Calculated properties

Compound & Symmetry & System & Functional & Result & experiment \\
\hline
Ba2 O8 Si2 Ti1 & #100 & - & DFT (r2SCAN) & lattice constant a 8.554 Å; lattice constant c 5.215 Å; density 4.410 g/cm³; mean distance to the nearest neighbour 1.790 Å; shortest distance from Ti to its first shell of neighbours 1.699 Å; longest distance from Ti to its first shell of neighbours 1.699 Å & a = 8.642, c = 5.63 Å (diffraction), density 4.43 g/cm³ (fresnoite) \\
ordered CuIn$_{0.5}$Al$_{0.5}$Se$_2$ & #82 & - & DFT (PBEsol) & lattice constant a 5.656 Å; lattice constant c 11.31 Å; density 5.368 g/cm³; mean distance to the nearest neighbour 2.420 Å & - \\
C4 Hf1 Mo1 Ta2 & #160 & - & DFT (r2SCAN) & lattice constant a 3.166 Å; lattice constant c 31.03 Å; density 12.65 g/cm³; mean distance to the nearest neighbour 2.227 Å; shortest distance from Hf to its first shell of neighbours 2.268 Å; longest distance from Hf to its first shell of neighbours 2.288 Å & - \\
Nb1 O4 V1 & #31 & - & DFT (PBEsol) & lattice constant a 2.982 Å; lattice constant b 9.366 Å; lattice constant c 4.674 Å; density 5.287 g/cm³; mean distance to the nearest neighbour 1.917 Å; shortest distance from Nb to its first shell of neighbours 1.864 Å & - \\
ordered In$_{0.75}$Ga$_{0.25}$Te$_{0.75}$Se$_{0.25}$ & #71 & - & DFT (r2SCAN) & lattice constant a 6.072 Å; lattice constant b 6.126 Å; lattice constant c 12.02 Å; density 6.507 g/cm³; mean distance to the nearest neighbour 2.947 Å; shortest distance from Te to its first shell of neighbours 2.969 Å & - \\
KLaPbNbO6 & F-43m & at 2.5 GPa & DFT (PBEsol) & lattice constant a 8.317 Å; density 6.629 g/cm³; mean distance to the nearest neighbour 2.173 Å; mean distance from the Pb site to its 6 nearest neighbours 2.210 Å & - \\
Al2 Ga1 P3 & #8 & +1.5% uniaxial deformation along [001] & DFT (PBE) & lattice constant a 20.12 Å; lattice constant b 3.877 Å; lattice constant c 6.482 Å; density 2.846 g/cm³; mean distance to the nearest neighbour 2.384 Å; shortest distance from Ga to its first shell of neighbours 2.386 Å & - \\
6H-ZnS & P63mc & +0.8% biaxial strain in the (0001) plane & DFT (PBEsol) & lattice constant a 3.818 Å; lattice constant c 18.49 Å; density 4.160 g/cm³; mean distance to the nearest neighbour 2.325 Å; shortest distance from Zn to its first shell of neighbours 2.323 Å; longest distance from Zn to its first shell of neighbours 2.332 Å & unstrained ZnS (6H, P63mc): a = 3.82, c = 18.72 Å, density 4.099 g/cm³ \\
Bi2Te2ClI & P3m1 & - & PBE+D3(BJ) & lattice constant a 4.294 Å; lattice constant c 13.07 Å; density 6.647 g/cm³; mean distance to the nearest neighbour 3.053 Å & - \\
ordered Cd$_{0.25}$Zn$_{0.75}$O & #6 & (001) in-plane biaxial strain of +3% & DFT (PBE) & lattice constant a 5.615 Å; lattice constant b 3.456 Å; lattice constant c 5.697 Å; density 5.595 g/cm³; mean distance to the nearest neighbour 2.039 Å; shortest distance from Cd to its first shell of neighbours 2.194 Å & - \\
BiSb5Te9 & - & sheet, +1% uniaxial strain in its plane, at right angles to a shortest lattice vector & DFT (PBE) & lattice constant a 4.319 Å; lattice constant b 22.77 Å; mean distance to the nearest neighbour 3.056 Å; height between the outermost atoms 7.462 Å; shortest distance from Sb to its first shell of neighbours 3.004 Å; longest distance from Sb to its first shell of neighbours 3.237 Å & - \\
ordered Hf$_{0.375}$Ti$_{0.625}$N & #10 & (001) in-plane biaxial strain of +3% & DFT (r2SCAN) & lattice constant a 5.512 Å; lattice constant b 3.180 Å; lattice constant c 9.972 Å; density 8.564 g/cm³; mean distance to the nearest neighbour 2.177 Å; shortest distance from Ti to its first shell of neighbours 2.131 Å & - \\
Fe1 Na1 O8 Se2 & #12 & - & PBE+U & lattice constant a 8.457 Å; lattice constant b 5.516 Å; lattice constant c 7.375 Å; β of the conventional cell 90.70 ° & a = 8.231, b = 5.425, c = 7.176 Å (single crystal, single-crystal X-ray diffraction, on the paper's own axes) \\
In1 Sb1 Se1 Te2 & - & two-dimensional crystal & DFT (PBE) & lattice constant a 4.197 Å; lattice constant b 7.355 Å; mean distance to the nearest neighbour 2.882 Å; height between the outermost atoms 6.933 Å & - \\
Al3 O4 & #74 & - & DFT (PBE) & lattice constant a 5.570 Å; lattice constant b 6.091 Å; lattice constant c 8.129 Å; density 3.491 g/cm³; mean distance to the nearest neighbour 1.925 Å; shortest distance from Al to its first shell of neighbours 1.895 Å & - \\
Li2IrReO6 & R3 & -2% biaxial strain in the (0001) plane & DFT (PBEsol) & lattice constant a 4.961 Å; lattice constant c 13.61 Å; density 8.383 g/cm³; mean distance to the nearest neighbour 1.912 Å; shortest distance from Li to its first shell of neighbours 1.912 Å; longest distance from Li to its first shell of neighbours 1.921 Å & - \\
EuTb2Cr2O7 & C2/m & - & PBE+U & lattice constant a 5.606 Å; lattice constant b 19.37 Å; lattice constant c 5.511 Å; β of the conventional cell 90.20 ° & - \\
ordered HgTe$_{0.5}$S$_{0.5}$ & #69 & at a pressure of 4 GPa & DFT (PBEsol) & lattice constant a 7.244 Å; lattice constant b 8.822 Å; lattice constant c 11.49 Å; density 10.14 g/cm³; mean distance to the nearest neighbour 2.714 Å; mean distance from the Hg site to its first shell of neighbours 3.141 Å & - \\
KCr3O8 & C2/m & +2% uniaxial strain along [001] & DFT (PBEsol) & lattice constant a 8.594 Å; lattice constant b 5.402 Å; lattice constant c 7.771 Å; density 2.982 g/cm³; mean distance to the nearest neighbour 1.765 Å; shortest distance from Cr to its first shell of neighbours 1.608 Å & KCr3O8 (C2/m): a = 8.572, b = 5.463, c = 7.623 Å (X-ray powder diffraction, on the paper's own axes) \\
HfNb2TiC4 & C2/m & +2.4% biaxial strain in the (001) plane & DFT (PBEsol) & lattice constant a 10.70 Å; lattice constant b 3.223 Å; lattice constant c 5.387 Å; density 8.351 g/cm³; mean distance to the nearest neighbour 2.198 Å; shortest distance from Hf to its first shell of neighbours 2.250 Å & - \\
Na1 Nb1 S2 & #194 & (11$\bar{2}$0) in-plane biaxial strain of +1.5% & DFT (PBEsol) & lattice constant a 3.407 Å; lattice constant c 14.40 Å; density 4.179 g/cm³; mean distance to the nearest neighbour 2.575 Å; shortest distance from Nb to its first shell of neighbours 2.488 Å; longest distance from Nb to its first shell of neighbours 2.504 Å & unstrained Na1 Nb1 S2 (P63/mmc): a = 3.366, c = 14.52 Å (diffraction) \\
As1 Ca3 N1 & #62 & (010) in-plane biaxial strain of +0.5% & DFT (PBEsol) & lattice constant a 6.679 Å; lattice constant b 9.418 Å; lattice constant c 6.679 Å; density 3.307 g/cm³; mean distance to the nearest neighbour 2.512 Å; shortest distance from Ca to its first shell of neighbours 2.369 Å & As1 Ca3 N1 (Pnma): a = 6.711, b = 9.52, c = 6.716 Å (diffraction, on the paper's own axes) \\
F4 K1 Mn1 Na1 & #38 & - & DFT (PBEsol) & lattice constant a 5.874 Å; lattice constant b 5.871 Å; lattice constant c 12.49 Å; density 2.976 g/cm³; mean distance to the nearest neighbour 2.154 Å & - \\
ordered W$_{0.25}$Mo$_{0.75}$Te$_2$ & #44 & +2.4% uniaxial deformation along [001] & rev-vdW-DF2 & lattice constant a 3.518 Å; lattice constant b 28.00 Å; lattice constant c 6.270 Å; density 8.027 g/cm³; mean distance to the nearest neighbour 2.733 Å; shortest distance from W to its first shell of neighbours 2.737 Å & - \\